First-principles data

| Crystal | Space group | System | Functional | Remark | Result | measured |
|---|---|---|---|---|---|---|
| HfRe2 | P63/mmc | (10-10) surface, 4.5 Å film | GGA-PBEsol | - | work function Φ 4.19 eV | - |
| BiSbFe2O6 | R3 | Pb at the Fe position (6-fold site), 1 in 8 | GGA-PBE | - | substitutional energy 1.59 eV | - |
| CsCl-type SrCd | - | K at the Sr position, 1 in 16 | optB88-vdW | - | density of states N(E) averaged over approximately EF ± 0.4 eV 0.748 states/eV per atom | - |
| KSbO3 | R-3 | (10-11) surface, 18.2 Å film | PBEsol+D3 | - | electron affinity 1.83 eV | - |
| α-tin monosulfide | - | (010) surface plane, 6.0 Å film | HSE06@PBE | - | electron affinity 4.16 eV | SnS (Pnma): electron affinity = 3.65 eV (single crystal, 300 K, XPS and IPES) |
| magnesium germanium arsenide | Pna21 | (010) surface plane, 12.6 Å film | SCAN | - | ionisation energy 5.42 eV | - |
| α-SnSe | Pnma | sheet, 3 layers | r²SCAN | - | electron affinity 3.55 eV | SnSe (orthorhombic (GeS-type, Pnma)): electron affinity = 4.03 eV ((100) face, photoemission plus optical absorption) |
| titanium tetrabromide | C2/c | - | r2SCAN+D3(BJ) | - | atomic volume 29.3 Å³/atom | TiBr4 (Pa-3): volume = 35.67 Å³/atom (diffraction) |
| RuNiGe2 | P21 | - | GGA-PBE | doubtful | density of states N(E) averaged over approximately EF ± 0.2 eV 0.208 states/eV per atom | - |
| B20 cobalt monogermanide | P213 | (001) surface plane, 4.6 Å film | r²SCAN | - | mean nearest-neighbor separation 2.323 Å; separation of the film's two opposite outermost atomic planes 2.998 Å; minimum interatomic distance 2.294 Å | - |
| CoPd | P-6m2 | (11-20) surface plane, 9.3 Å film | GGA-PBE | - | net magnetization 1.11 μB per atom | - |
| Zr2NbMn8Al | P3m1 | - | GGA-PBEsol | - | density of states N(E) averaged over approximately EF ± 0.4 eV 1.233 states/eV per atom | - |